Q: What does VASP (PBE) give for Si-face 3C-SiC(111) terminated with 2/3 H and 1/3 SH under −2% strain (remark: counted from the hydrogen-terminated face)?
A: The induced surface stress Δσs is -0.453 N/m.

Q: What does DD-RSH-CAM with spin-orbit coupling give for ordered Cs0.5K0.5I (space group Fm-3m, No. 225)?
A: The theoretical energy gap is 5.88 eV.

Task: estimate the r2SCAN result for a La2LuScO6(010) slab (space group C2/m, No. 12).
Answer: E_surf 1.22 J/m2

Q: What does our DFT code (PBE-D3) give for the SiF2I2 structure?
A: The lattice energy is 55.1 kJ mol⁻¹, the molar volume is 89.0 cm³/mol and the mass density (ρ) is 3.59 g/cm^3.

Task: estimate the DFT code (PBE-D4) result for Zn-ZIF with CH3 at the 2-position and Cl at the 4- and 5-positions of the linker.
Answer: index of refraction 1.454, low-frequency dielectric constant 2.40 and maximum cavity diameter 9.27 Å

Task: estimate the HSE (33% exact exchange) with PBEsol spin-orbit shift result for CuI:Na (N_Na = 10^17 cm⁻³, T_growth = 200 °C, anion share = 0.77).
Answer: acceptor ionization energy 0.150 eV

Experimentally, SrZnO2 (Pnma) has a volume of 13.90 Å³/atom (diffraction).
Q: What does r2SCAN+rVV10 give for SrZnO2 (space group Pnma, No. 62)?
A: The atomic volume is 13.6 Å³/atom.

Task: estimate the r2SCAN+rVV10 result for AlVO4 (space group R32, No. 155).
Answer: atomic volume 19.0 Å³/atom

Q: What does drift-diffusion with the PBEsol/HSE06 barrier give for TiN on 2.1 nm HfO2 and 0.5 nm SiO2, cap plane with 1 Y, oxygen plane with 3 N, contact plane with 4 Mo?
A: The threshold voltage is 0.542 V and the Qch/q is 2.55 10¹²/cm².

Task: estimate the r2SCAN result for CaPtAl4Si2 (space group R-3m, No. 166).
Answer: theoretical energy gap 0.00 eV

Q: What does PBE give for LuTiRu2 (space group Fm-3m, No. 225)?
A: The ρ_calc is 10.71 g/cm^3, the decomposition energy (negative if stable) is 66 meV per atom, the atomisation energy per atom is 6.24 eV atom⁻¹ and the N(EF) is 0.50 per eV per atom.

Task: estimate the r2SCAN+rVV10 result for half-Heusler LiMgBi (space group F-43m, No. 216).
Answer: atomic volume 25.5 Å³/atom

Q: What does BEEF-vdW against the same mixture give for LaIr2B2C (space group I4/mmm, No. 139) (compare: mixture)?
A: The ΔE vs. competing-phase mixture (BEEF-vdW) is 44 meV per atom.

Q: What does VASP (PBEsol) give for ZnTe grown at 1000 °C with anion share 0.31, incorporating 11% ZnSe and 10^17.62 phosphorus atoms per cm³ (remark: in holes, at the solubility limit)?
A: The doping limit in cm⁻³ (log10) is 20.19.

Task: estimate the r2SCAN result for MgAl4As4 (space group P-3m1, No. 164).
Answer: ΔHf -0.50 eV atom⁻¹

Task: estimate the r2SCAN result for W2Os2Pt (space group Cmcm).
Answer: total magnetic moment per atom 0.00 μ_B/atom